At the PBEsol level, NbFeCo₄ (F-43m) shows a lattice parameter a of 6.533 Å, a mass density of 9.159 g/cc, a mean nearest-neighbor separation of 2.434 Å and an average distance between Nb and its 16 nearest neighbours of 2.740 Å.
According to HSE06+D3, a two-dimensional (2D) nanosheet of CaMgSbI (parallel bilayer, I-on-Sb stacking) has a lattice parameter a of 4.606 Å, a mean nearest-neighbor separation of 2.988 Å, a thickness between the outermost atoms of 25.47 Å and a spacing d between monolayer centers in the bilayer of 14.47 Å.
According to HSE06, Rb₂ZrI₆ (Fm-3m) has a lattice parameter a of 11.77 Å, a mass density of 4.168 g/cc, a mean nearest-neighbor separation of 3.148 Å and a mean nearest-neighbour distance of I of 2.858 Å.
According to PBEsol, Ag₂PbS₃ (Cmc2₁) has a lattice parameter a of 12.36 Å, a cell parameter along the b axis of 7.078 Å, a unit-cell edge length c of 6.728 Å, a mass density of 5.857 g/cc, a mean nearest-neighbor separation of 2.486 Å and an average distance between S and its 4 nearest neighbours of 2.517 Å.
According to r2SCAN, SnSb (Pmna) (4:4 superlattice) (remark: doubtful: the k-mesh, or the interpolation on it, may be too coarse) has a lattice parameter a of 5.887 Å, a cell parameter along the b axis of 24.39 Å and a unit-cell edge length c of 3.166 Å.
At the r2SCAN+D3(BJ) level, a two-dimensional (2D) nanosheet of SnHgSe₂ shows a lattice parameter a of 4.212 Å, a mean nearest-neighbor separation of 2.674 Å and a thickness between the outermost atoms of 5.065 Å.
At the PBEsol level, CrCoGe (P6₃/mmc) shows a lattice parameter a of 4.046 Å, a unit-cell edge length c of 4.999 Å, a mass density of 8.601 g/cc, a mean nearest-neighbor separation of 2.391 Å and an average distance between Ge and its 11 nearest neighbours of 2.537 Å. Measurements on it find a = 4.092, c = 5.145 Å (300 K, diffraction).
At the r2SCAN level, Nb2AsP (Cm) shows a lattice parameter a of 12.09 Å, a cell parameter along the b axis of 3.391 Å, a unit-cell edge length c of 6.805 Å, a mass density of 7.234 g/cc, a mean nearest-neighbor separation of 2.557 Å and a lattice angle β of the conventional cell of 106.2 °.
According to r2SCAN, CaRhO (P4₂/mmc) has a lattice parameter a of 3.873 Å, a unit-cell edge length c of 6.220 Å, a mass density of 5.660 g/cc, a mean nearest-neighbor separation of 2.119 Å and an average distance between Ca and its 4 nearest neighbours of 2.483 Å.
At the r2SCAN level, Ag₂ZnCdInGa (Pm) (2:2 superlattice) (remark: doubtful: the k-mesh, or the interpolation on it, may be too coarse) shows a lattice parameter a of 6.930 Å, a cell parameter along the b axis of 3.156 Å and a unit-cell edge length c of 10.53 Å.
At the r2SCAN level, SrRhNiSb₂ (P4/nmm) shows a lattice parameter a of 4.523 Å, a unit-cell edge length c of 10.36 Å, a mass density of 7.720 g/cc, a mean nearest-neighbor separation of 2.749 Å and an average distance between Sb and its 4 nearest neighbours of 2.604 Å.
At the r2SCAN level, In₄PN₂Sb (I-4) shows a lattice parameter a of 5.662 Å, a unit-cell edge length c of 10.86 Å, a mass density of 6.106 g/cc, a mean nearest-neighbor separation of 2.322 Å and an average distance between In and its 2 nearest neighbours of 2.209 Å.
According to HSE06, zircon ScVO₄ has a lattice parameter a of 6.789 Å, a unit-cell edge length c of 6.110 Å, a mass density of 3.772 g/cc, a mean nearest-neighbor separation of 1.768 Å and an average distance between V and its 4 nearest neighbours of 1.694 Å. As measured, it has a = 6.777, c = 6.134 Å (X-ray powder diffraction) and a density of 3600 kg/m³.
At the r2SCAN level, Fe3AlSi2 (P4/mmm) shows a lattice parameter a of 2.761 Å, a unit-cell edge length c of 8.307 Å, a mass density of 6.575 g/cc, a mean nearest-neighbor separation of 2.362 Å and an average distance between Si and its 8 nearest neighbours of 2.363 Å.
At the HSE06+D3 level, a two-dimensional (2D) nanosheet of GeP (bilayer, 180° twist, P on top of Ge) shows a lattice parameter a of 3.617 Å, a mean nearest-neighbor separation of 2.333 Å, a thickness between the outermost atoms of 12.38 Å and a spacing d between monolayer centers in the bilayer of 7.848 Å.
According to r2SCAN, TaMoIrRh (Pmmm) has a lattice parameter a of 3.887 Å, a cell parameter along the b axis of 3.931 Å, a unit-cell edge length c of 3.965 Å, a mass density of 15.68 g/cc, a mean nearest-neighbor separation of 2.764 Å and an average distance between Ir and its 12 nearest neighbours of 2.777 Å.